Simulation summary

1. orthorhombic ordered CdSe₀.₂₅Te₀.₇₅ (#25): PBEsol mass density 5.780 g/cm^3, mean NN distance 2.729 Å, unit-cell edge length a 4.530 Å, unit cell dimension b 9.064 Å, lattice parameter c 6.377 Å, minimum pair distance r_min around Cd sites 2.654 Å
2. orthorhombic CO₂ (#46), -2% biaxial strain in the (010) plane: PBE+D3(BJ) strain energy 7.389 meV/atom, mean biaxial stress (tension positive) -6.518 GPa
3. TiOCl, two-dimensional (2D) nanosheet, on the lattice of VOCl: PBEsol electron work function 5.19 eV
4. laitakarite (Bi₄Se₃): PBE (remark: doubtful: it includes the strain energy of another functional's geometry) ΔEf -0.27 eV/atom
5. monoclinic Sc₂O₃ (#12), -3.6% uniaxial strain along [001]: PBEsol mean atomic volume 11.7 Å^3/atom [measured: unstrained Sc2O3 (Ia-3): volume 11.80 Å³/atom (diffraction)]
6. cubic YScIr₄ (#216): PBE (remark: doubtful: it includes the strain energy of another functional's geometry) ΔEf -0.75 eV/atom
7. HfTaSSe3 (P3m1): PBE+D3(BJ) (remark: without LO-TO splitting) highest-frequency Γ mode without LO–TO splitting 336 cm⁻¹
8. rhombohedral ordered Sn₀.₅Ge₀.₂₅Si₀.₂₅ (#160): PBE0 computed band gap 0.78 eV
9. rhombohedral GaP (#166): PBE0@PBE computed minimum direct energy gap 2.515 eV [measured: GaP (F-43m): smallest direct gap 2.76 eV (300 K)]
10. rhombohedral Ti₄MoN₅ (#166), +3% uniaxial strain along [0001]: PBE density of states N(E) averaged over approximately EF ± 0.2 eV 0.434 states/eV per atom
11. rhombohedral Ti₂CN (#166): PBE unit-cell edge length a 3.033 Å, lattice parameter c 14.90 Å, mass density 5.108 g/cm^3, mean NN distance 2.144 Å, shortest N nearest-neighbour distance 2.153 Å, first-shell N bond distance (max.) 2.153 Å
12. gamma-Fe₂SiO₄ (#227), +3% biaxial strain in the (001) plane: PBE density of states N(E) averaged over approximately EF ± 0.4 eV 0.449 states/eV per atom, spin polarization near the Fermi level -99.86 %, largest atomic spin magnetic moment 3.587 μB, mean biaxial stress (tension positive) 7.348 GPa [measured: unstrained Fe2SiO4 (olivine, Pnma): ordered moment 3.9 μB (for Fe, Fe II site, neutron diffraction)]
13. orthorhombic TiVSi₄ (#38), -2.4% biaxial strain in the (010) plane: PBEsol mean atomic volume 12.9 Å^3/atom
14. trigonal In₂AlP₃ (#156), -1.6% uniaxial strain along [0001]: HSE06 computed minimum direct energy gap 2.010 eV
15. W3MoFe8 (P3m1): PBE (remark: doubtful) ΔEf -0.03 eV/atom
16. hexagonal Na₂Be₂AsSb (#187): LDA me* 0.44 m0
17. tetragonal ordered Na₀.₅Li₀.₅Cl (#123): PBE (remark: doubtful) hole effective mass mh* harmonically averaged over directions 1.272 m0
18. tetragonal Fe₂CoNi (#99), +0.75% uniaxial strain along [100]: PBEsol density of states N(E) averaged over approximately EF ± 0.4 eV 1.080 states/eV per atom, spin polarization near the Fermi level -30.13 %, largest atomic spin magnetic moment 2.595 μB, tension-positive uniaxial stress 0.938 GPa
19. tetragonal Cu₆PtGa (#123): PBE mass density 10.37 g/cm^3, mean NN distance 2.615 Å, unit-cell edge length a 3.761 Å, lattice parameter c 7.317 Å, mean bond length between the Cu site and its 12 nearest neighbours 2.635 Å
20. orthorhombic AlCl₂ (#52), on the lattice of GaCl2: PBEsol (remark: without LO-TO splitting) highest-frequency Γ mode without LO–TO splitting 500 cm⁻¹
21. rhombohedral KNbO3 (R3m), at 6 GPa: HSE06@PBE computed band gap 3.80 eV
22. rhombohedral Hf₂CN (#166), +1.5% uniaxial strain along [0001]: revPBE computed band gap 0.00 eV
23. cubic Tl₃NbSe₄ (#217): PBE (remark: without LO-TO splitting) highest-frequency Γ mode without LO–TO splitting 303 cm⁻¹
24. tetragonal BaFe₂F₈ (#97): r²SCAN largest atomic spin magnetic moment 4.260 μB